Simulation summary

Formula	Space group	Case	Theory	Remark	Highest zone-center phonon [cm⁻¹]	measured
NaRhSe2	R-3m	-	DFT-r2SCAN	without LO-TO splitting	232	-
GeSi4Sn3	P2	-	DFT-PBEsol	without LO-TO splitting	417	-
CuMgZn2	I-4m2	-	DFT-PBEsol	without LO-TO splitting	282	-
In2NP	P3m1	-	DFT-PBEsol	without LO-TO splitting	525	-
CoNiPd2	P4/mmm	-	DFT-HSE06	doubtful: it relaxed to a cell whose proportions differ from the given one's by over 8%; without LO-TO splitting	234	-
Zn4Se3Te	Pmm2	-	rVV10	without LO-TO splitting	223	-
HgO	P3221	-	rev-vdW-DF2	without LO-TO splitting	539	-
C6HfSi2Ti3	P3m1	-	MACE-MPA-0 (machine-learned potential)	without LO-TO splitting	680	-
GeO6SiSr2	P21	-	DFT-PBEsol	without LO-TO splitting	1004	-
CsAlSe2	Ama2	on the lattice of CsAlTe2	DFT-r2SCAN	without LO-TO splitting	402	-
Hf2OTi2	P4/mmm	-	MACE-MPA-0 (machine-learned potential)	without LO-TO splitting	370	-
Sn2Cd3STe4	R3m	-	DFT-HSE06	without LO-TO splitting	240	-
AuInPd2	P4/mmm	-	PET-OMat-S (machine-learned potential)	without LO-TO splitting	170	-
AgAl4CaGe2	R-3m	-	PET-OMat-S (machine-learned potential)	without LO-TO splitting	283	-
C2Si3	Cm	-	DFT-PBEsol	without LO-TO splitting	979	-
pyrite-type O2Si	-	at a pressure of 6 GPa	DFT-HSE06	without LO-TO splitting	859	O2Si (rutile (stishovite), P42/mnm) at ambient pressure: highest zone-centre phonon = 967 cm⁻¹ (Raman scattering)